Within DFT (r2SCAN), CaFe2O4-type CaGa2O4 is found to have a lattice parameter a of 9.135 Å, a unit cell dimension b of 2.991 Å, a lattice parameter c of 10.60 Å, a density of 5.586 g/cm³ and a mean nearest-neighbour distance of 2.039 Å. In experiments on it, a = 9.125, b = 2.985, c = 10.561 Å (laboratory powder XRD, on the paper's own axes).
Within optB88-vdW, ZrMoSnS6 [#8] is found to have a theoretical energy gap of 0.0 eV.